{"compound": "BaBiSb", "space_group": "#11", "method": "r²SCAN+rVV10", "shear elastic modulus [GPa]": 18, "E [GPa]": 46}
{"compound": "LaCoN3", "space_group": "#12", "method": "hybrid DFT (HSE06)", "calculated direct gap Eg^dir [eV]": 1.81}
{"compound": "RbNa2SbSe4", "space_group": "I-42m", "system": "(110) surface", "method": "DFT (r2SCAN)", "specific surface energy [J/m2]": 0.27}
{"compound": "SrCu2GeS4", "space_group": "I-42m", "method": "hybrid DFT (HSE06)", "atomic volume [Å^3/atom]": 20.7, "experiment": "SrCu2GeS4 (P32): volume 20.81 Å³/atom (diffraction)"}
{"compound": "YSb3Te6", "space_group": "#11", "method": "r²SCAN+rVV10", "E_form of the lowest-energy stoichiometric antisite pair [eV]": 0.19}
{"compound": "HfW2", "space_group": "#139", "method": "DFT (r2SCAN)", "atomic volume [Å^3/atom]": 17.5, "experiment": "HfW2 (Fd-3m): volume 18.23 Å³/atom (diffraction)"}
{"compound": "CrRhGe", "space_group": "#189", "method": "DFT (r2SCAN)", "largest local moment [μB]": 3.39, "Js [T]": 0.33, "magnitude of the spin polarization at the Fermi level [%]": 31, "E(lowest non-FM order) − E(FM) [meV per magnetic atom]": -172}
{"compound": "Zr3P (211) surface", "space_group": "#86", "method": "DFT (r2SCAN)", "specific surface energy [J/m2]": 1.87}
{"compound": "Hg8Cd7MoTe8S8", "space_group": "#1", "method": "r²SCAN+rVV10", "largest local moment [μB]": 2.37, "Js [T]": 0.00, "E(lowest non-FM order) − E(FM) [meV per magnetic atom]": -5}
{"compound": "BaGe7N10 (100) surface", "space_group": "#7", "method": "DFT (r2SCAN)", "remark": "may be polar", "specific surface energy [J/m2]": 1.75}
{"compound": "LiCuAl2Te4", "space_group": "I-42m", "method": "optB86b-vdW", "E_form [eV atom⁻¹]": -0.49}
{"compound": "Ba3Pt2Zn2As4", "space_group": "#12", "method": "DFT (r2SCAN)", "density ρ [g/cm3]": 7.60, "energy relative to competing phases [meV/atom]": 107, "energy of cohesion [eV atom⁻¹]": 3.81, "DOS at the Fermi level [per eV per atom]": 0.21}
{"compound": "Hf3Co8Ga (0001) surface", "space_group": "#166", "method": "DFT (r2SCAN)", "remark": "on the Hf side of (0001), with the saddle 0.89 eV below the gas", "r2SCAN activation energy for H2O dissociation from the gas phase [eV]": 0.00}
{"compound": "Ca2Zn12Al5", "space_group": "#166", "method": "DFT (LDA)", "density ρ [g/cm3]": 5.62, "energy relative to competing phases [meV/atom]": 28, "DOS at the Fermi level [per eV per atom]": 0.25}
{"compound": "Ti7TaC8", "space_group": "#225", "system": "dilute solid solution of sulfur", "method": "DFT (r2SCAN)", "E_sol(S_C) [eV]": -1.46, "enthalpy of solution of S substituting for C at the solubility limit [eV]": 1.31, "ΔV per S-for-C substitution [Å3]": 9.2}
{"compound": "ZrFe3Ge2", "space_group": "P63/mmc", "method": "DFT (r2SCAN)", "E_form [eV atom⁻¹]": -0.31}